ZnHg2SSe2 [P3m1], at 6 GPa
functional: r²SCAN+D3(BJ)
density of electronic states g(E) within roughly 0.2 eV on either side of the Fermi level: 0.369 states/eV per atom

W2GaC [R-3m]
functional: DFT (r2SCAN)
density of electronic states g(E) within roughly 0.2 eV on either side of the Fermi level: 0.734 states/eV per atom
mean Fermi speed: 3.721 10⁵ m/s

TaNbPt8 [Cmmm]
functional: optB88-vdW
remark: doubtful: the average over energy may be far from the value at the Fermi level itself, and can even change the other way
density of electronic states g(E) within roughly 0.2 eV on either side of the Fermi level: 1.228 states/eV per atom

tetragonal MnPd$_8$ [I4/mmm]
functional: DFT-LDA
density of electronic states g(E) within roughly 0.2 eV on either side of the Fermi level: 1.506 states/eV per atom
spin polarisation near the Fermi level: 16.22 %
highest spin magnetic moment among all atomic sites: 3.728 μB

tetragonal Hf$_2$TiRu [P4/mmm], +0.75% isotropic strain within the (001) plane
functional: rVV10
density of electronic states g(E) within roughly 0.2 eV on either side of the Fermi level: 1.346 states/eV per atom
mean Fermi speed: 2.827 10⁵ m/s

orthorhombic HgSn$_3$TeSe$_3$ [Amm2], using the PbSn$_3$TeSe$_3$ cell parameters
functional: MS-PBEl
density of electronic states g(E) within roughly 0.2 eV on either side of the Fermi level: 0.367 states/eV per atom

cubic Sn$_3$CdS$_4$ [Pm$\bar{3}$m]
functional: revTPSS
density of electronic states g(E) within roughly 0.2 eV on either side of the Fermi level: 0.148 states/eV per atom

trigonal In$_2$NiAu$_3$Sn$_3$ [P3m1]
functional: DFT (PBEsol)
density of electronic states g(E) within roughly 0.2 eV on either side of the Fermi level: 0.451 states/eV per atom

orthorhombic FeCoPtPd [Pmmm]
functional: DFT (r2SCAN)
density of electronic states g(E) within roughly 0.2 eV on either side of the Fermi level: 0.429 states/eV per atom
mean Fermi speed: 5.101 10⁵ m/s
spin polarisation near the Fermi level: -30.24 %
highest spin magnetic moment among all atomic sites: 3.280 μB

orthorhombic Hf$_2$NbSn [Cmcm]
functional: DFT-LDA
density of electronic states g(E) within roughly 0.2 eV on either side of the Fermi level: 0.810 states/eV per atom

tetragonal TiMnPd$_6$ [P4/mmm]
functional: LAK
density of electronic states g(E) within roughly 0.2 eV on either side of the Fermi level: 0.650 states/eV per atom
spin polarisation near the Fermi level: -16.80 %
highest spin magnetic moment among all atomic sites: 4.195 μB

tetragonal VRh$_6$In [P4/mmm]
functional: r²SCAN+rVV10
density of electronic states g(E) within roughly 0.2 eV on either side of the Fermi level: 0.904 states/eV per atom

L12 Fe$_3$Ge
functional: DFT (PBEsol)
density of electronic states g(E) within roughly 0.2 eV on either side of the Fermi level: 0.770 states/eV per atom
mean Fermi speed: 2.393 10⁵ m/s
spin polarisation near the Fermi level: -65.52 %
highest spin magnetic moment among all atomic sites: 2.107 μB
magnetocrystalline anisotropy K per atom (K > 0 for an easy axis): 0.000 meV/atom
magnetocrystalline anisotropy energy density (positive for an easy axis): 0.000 MJ/m³
experiment: ordered moment 2.2 μB (for Fe, by magnetisation measurements)

Ta5CN4 [R-3m], at 6 GPa
functional: DFT (PBEsol)
density of electronic states g(E) within roughly 0.2 eV on either side of the Fermi level: 0.368 states/eV per atom

A15 Zr$_3$Au [Pm$\bar{3}$n], +3% isotropic strain within the (111) plane
functional: rev-vdW-DF2
density of electronic states g(E) within roughly 0.2 eV on either side of the Fermi level: 1.077 states/eV per atom

LaZnAl2Sn [I4mm]
functional: r²SCAN+D3(BJ)
density of electronic states g(E) within roughly 0.2 eV on either side of the Fermi level: 0.514 states/eV per atom

orthorhombic Ca$_2$LiAuIn$_4$ [Amm2], using the Sr$_2$LiAuIn$_4$ cell parameters
functional: AM05
density of electronic states g(E) within roughly 0.2 eV on either side of the Fermi level: 0.398 states/eV per atom

orthorhombic Nb$_2$In [Cmcm]
functional: DFT (r2SCAN)
density of electronic states g(E) within roughly 0.2 eV on either side of the Fermi level: 0.596 states/eV per atom

Zn7Cu [Fmmm], -4.5% biaxial strain in the (010) plane
functional: optB88-vdW
remark: doubtful: the k-mesh, or the interpolation on it, may be too coarse
density of electronic states g(E) within roughly 0.2 eV on either side of the Fermi level: 0.264 states/eV per atom

rhombohedral Sb$_3$Te$_4$ [R$\bar{3}$m]
functional: LDA (VWN)
density of electronic states g(E) within roughly 0.2 eV on either side of the Fermi level: 0.517 states/eV per atom

trigonal HfZrNbN$_3$ [P3m1]
functional: r²SCAN-L
density of electronic states g(E) within roughly 0.2 eV on either side of the Fermi level: 0.349 states/eV per atom

tetragonal BaCu$_2$P$_2$ [I4/mmm], (100) in-plane biaxial strain of +3.6%, no out-of-plane cell relaxation
functional: DFT (PBEsol)
density of electronic states g(E) within roughly 0.2 eV on either side of the Fermi level: 0.505 states/eV per atom
ΔE vs. the undeformed cell: 24.03 meV/atom
mean biaxial stress (tension positive): 5.394 GPa

L12 TiPd3 [Pm-3m]
functional: DFT (PBEsol)
density of electronic states g(E) within roughly 0.2 eV on either side of the Fermi level: 0.563 states/eV per atom
mean Fermi speed: 2.064 10⁵ m/s

tetragonal YCoNiAs$_2$ [P4/nmm]
functional: SOGGA
density of electronic states g(E) within roughly 0.2 eV on either side of the Fermi level: 0.488 states/eV per atom

orthorhombic Mn$_2$Al$_3$Ga$_3$ [Cmm2]
functional: HISS
density of electronic states g(E) within roughly 0.2 eV on either side of the Fermi level: 0.320 states/eV per atom
spin polarisation near the Fermi level: -17.03 %
highest spin magnetic moment among all atomic sites: 3.840 μB

Ni3Si4 [C2/m], -1.2% biaxial strain in the (010) plane
functional: DFT (r2SCAN)
remark: doubtful: the k-mesh, or the interpolation on it, may be too coarse
density of electronic states g(E) within roughly 0.2 eV on either side of the Fermi level: 0.310 states/eV per atom

Cr$_2$GaC MAX phase [P6$_3$/mmc], -3% isotropic strain within the (0001) plane
functional: AM05
density of electronic states g(E) within roughly 0.2 eV on either side of the Fermi level: 0.740 states/eV per atom

Sn5Pb3Si2 [Imm2], -1.5% biaxial strain in the (010) plane
functional: DFT (PBEsol)
density of electronic states g(E) within roughly 0.2 eV on either side of the Fermi level: 0.161 states/eV per atom
ΔE vs. the undeformed cell: 2.999 meV/atom
mean biaxial stress (tension positive): -1.003 GPa

hexagonal WFe$_5$ [P$\bar{6}$2m]
functional: optB88-vdW
remark: doubtful
density of electronic states g(E) within roughly 0.2 eV on either side of the Fermi level: 1.190 states/eV per atom

tetragonal CrO [P4$_2$/mmc]
functional: DFT (PBEsol)
remark: not the ground state
density of electronic states g(E) within roughly 0.2 eV on either side of the Fermi level: 0.580 states/eV per atom
mean Fermi speed: 2.820 10⁵ m/s
spin polarisation near the Fermi level: 40.89 %
highest spin magnetic moment among all atomic sites: 2.405 μB

tetragonal Ir$_3$PtCu$_2$ [P4mm]
functional: TPSS
density of electronic states g(E) within roughly 0.2 eV on either side of the Fermi level: 1.027 states/eV per atom

TaCu3Al [Cmcm]
functional: optB88-vdW
density of electronic states g(E) within roughly 0.2 eV on either side of the Fermi level: 0.383 states/eV per atom